PBE predicts that a (010)-oriented slab of NbWSi4 (t_film ≈ 12 Å, surface ∥ parent {001}_tet) has a work function of 4.3 eV.

PBEsol gives a (001)-oriented slab of Sr2CuO4 (thickness t ≈ 12 Å (ordered-cell indices), Ba substitution at the outermost Sr sites) a work function of 3.2 eV.

PBE gives the (001) surface of NbV2Si6 (C222) (19.4 Å film) a work function of 4.2 eV.

PBE gives the (10-10) facet of RhCo2 (P-3m1) (4.5 Å thick film) a work function of 4.7 eV.

PBE gives the (111) facet of Ni3Ga (Pm-3m) (6.1 Å thick film) a work function of 4.9 eV.

PBEsol gives the (100) facet of TaMo (Cmmm) (6.4 Å thick film) a work function of 4.0 eV.

PBE gives the (100) facet of PtCu5 (C2/m) (12.9 Å thick film) a work function of 4.9 eV.

vdW-DF-cx predicts that a (111)-oriented slab of PdAu3 (≈9 Å thick, Au → Cu substitution at the outermost Au sites) has a work function of 4.7 eV.

r²SCAN+SOC gives the (110) surface of RuPdZnPb (P4mm) (9.1 Å film) a work function of 4.4 eV.

r2SCAN predicts that the (11-20) facet of ZrTiNbN3 (P3m1) (7.7 Å thick film) has a work function of 3.0 eV.

LDA gives a sheet of C (R-3m) (1 layer) a work function of 4.6 eV. In experiments on C (graphene monolayer, P63/mmc), the work function is 4.47 eV (monolayer, UPS).

PBEsol gives the (100) facet of RuAsN (Pmn21) (7.1 Å thick film) a work function of 4.5 eV.

PBEsol gives the (0001) facet of Li2AuP (P63/mmc) (11.7 Å thick film) a work function of 2.0 eV.

rVV10 gives a nanosheet of PbCdTe2 (P63mc) (2L) (remark: doubtful) a work function of 3.1 eV.

rSCAN gives the (001) surface of LiZn (Fd-3m) (8.9 Å film) a work function of 3.4 eV.

PBE gives the (110) facet of bcc In (10.7 Å thick film) a work function of 3.7 eV. Measurements on In (tetragonal, In type, I4/mmm) find a work function of 4.08 eV.

PBEsol gives a nanosheet of Hf2ZrSe3Te3 a work function of 5.0 eV.

PBEsol gives the (010) facet of IrCo2Al (Immm) (4.1 Å thick film) a work function of 4.9 eV.

LDA predicts that a nanosheet of Mo2ReS5Se (Cm) (1L) (remark: doubtful) has a work function of 4.1 eV.

optB88-vdW predicts that the (100) surface of TaNbN2 (Imm2) (5.8 Å film) has a work function of 5.1 eV.

PBEsol+SOC predicts that a (111)-oriented slab of Al (≈9 Å thick, Al → In substitution at the outermost Al sites) has a work function of 3.8 eV.

rev-vdW-DF2 predicts that a nanosheet of MnOF (Pnma) (1L) has a work function of 6.7 eV.

rSCAN predicts that the (10-10) facet of stage-1 LiC6 (11.2 Å thick film) has a work function of 5.7 eV.

PBE gives the (101) surface of Ni3Zn2Al (P4/mmm) (5.3 Å film) a work function of 4.3 eV.

r2SCAN gives the (100) facet of rutile VO2 (P42/mnm) (4.5 Å thick film) a work function of 5.7 eV. In the lab, VO2 (P21/c) shows a work function of 4.81 eV.

LDA gives the (001) facet of FeB-type TiSi (10.0 Å thick film) a work function of 4.3 eV.

vdW-DF-cx predicts that a nanosheet of Sb2Se2Te (R3m) (3L) (remark: doubtful) has a work function of 5.5 eV.

LDA gives the (110) surface of Al2Cu (Immm) (9.0 Å film) a work function of 4.2 eV.

PBE predicts that the (11-20) facet of AgZn3 (P-6m2) (5.7 Å thick film) has a work function of 4.3 eV.

LDA predicts that a nanosheet of beta-MoTe2 (1L) has a work function of 4.7 eV. Measurements on MoTe2 (1T' (monoclinic), P21/m) find a work function of 4.5 eV (film, UPS).

PBEsol gives the (010) surface of Ni4GeSi (Pmn21) (5.0 Å film) a work function of 4.8 eV.

PBEsol gives a nanosheet of 3R-TaSe2 (1L) a work function of 5.4 eV. Experimentally, TaSe2 (P63/mmc) has a work function of 5.5 eV (film, 4 layers, in-situ ultraviolet photoemission).